formula & space group & system & expt. & functional & remark & result \\
\hline
TiReSi & P$\bar{6}$2m & (10$\bar{1}$0) surface, slab thickness = 19.7 Å & - & GGA-PBE & - & nearest-neighbor distance averaged over all atoms 2.506 angstrom; slab thickness between the outermost nuclei 17.90 angstrom; min. internuclear distance 2.409 angstrom \\
MoP & P$\bar{6}$m2 & (11$\bar{2}$0) surface, slab thickness = 11.2 Å & - & GGA-PBE & - & work function 4.46 eV \\
HfVO$_4$ & P2$_1$ & (001) surface, slab thickness = 5.0 Å & - & HSE & - & magnetization M 0.17 μB per atom \\
ordered AlP$_{0.75}$As$_{0.25}$ & I$\bar{4}$2m & As-site Sn, -0.5% biaxial strain in the (001) plane, 1/4 doping & - & GGA-PBEsol & doubtful & net μ$_{spin}$ per cell 0.331 Bohr magnetons; largest atomic spin magnetic moment 0.089 Bohr magnetons \\
Mg2Zn2Br7Cl & - & sheet & - & PBEsol+D3(BJ) & - & ionization potential 7.22 eV \\
Hf$_2$Zr$_2$MoC$_5$ & R$\bar{3}$m & neutral vacant C site (next to 3 Hf and 3 Mo), 30-atom supercell, elemental reference states & - & PET-OMAD-S (machine-learned potential) & - & ΔE$_f$ -0.16 eV \\
In$_2$NAs & P3m1 & In-site Cd (4-fold site), doped with 25% cadmium & - & DFT-LDA & - & near-Fermi-level density of states (DOS, window half-width ≈ 0.4 eV) 0.247 states/eV per atom \\
ordered Ba$_{0.5}$Sr$_{0.5}$TiO$_3$ & P4mm & - & - & GGA-PBE & - & unit-cell parameter a 3.964 angstrom; c 8.168 angstrom \\
TiS & P$\bar{6}$m2 & (11$\bar{2}$0) surface, slab thickness = 9.6 Å & - & DFT-LDA & - & near-Fermi-level density of states (DOS, window half-width ≈ 0.2 eV) 0.953 states/eV per atom \\
ordered Sc$_{0.25}$In$_{0.25}$Al$_{0.5}$N & P3m1 & neutral vacant Sc site, 32-atom supercell, elemental reference states & - & SCAN & doubtful: it includes the strain energy of another functional's geometry & ΔE$_f$ 9.52 eV \\
PtPd$_5$Si$_3$ & Amm2 & (010) surface, slab thickness = 11.1 Å & - & r²SCAN & - & work function 4.66 eV \\
ordered Si$_{0.5}$Ge$_{0.5}$ & P3m1 & - & - & GGA-PBE & - & unit-cell parameter a 7.945 angstrom; c 9.702 angstrom \\
β-SrSi$_2$ & - & (110) surface, slab thickness = 7.8 Å & bulk SrSi2 (P4332): band gap = 0.04 eV (polycrystal, electrical transport) & PBE+D3 & - & calculated E$_g$ 0.00 eV \\
ordered Ba$_{0.5}$Ca$_{0.5}$ZrO$_3$ & I$\bar{4}$2m & - & - & MACE-MPA-0 (machine-learned potential) & - & ΔE$_f$ -3.35 eV/atom \\
ordered W$_{0.5}$Mo$_{0.5}$O$_3$ & P4mm & O-site N (next to 1 W), site fraction 1/24 & - & GGA-PBE & - & unit-cell parameter a 5.327 angstrom; c 4.075 angstrom; d$_{avg}$ (doped site to nearest atom) 1.793 angstrom; change in cell volume per atom -0.020 % \\
ordered AlTe$_{0.25}$Se$_{0.5}$S$_{0.25}$ & P3m1 & Se-site Bi (site 2 of 2), site fraction 1/8 & - & PBE+D3(BJ) & - & substitutional energy 2.78 eV \\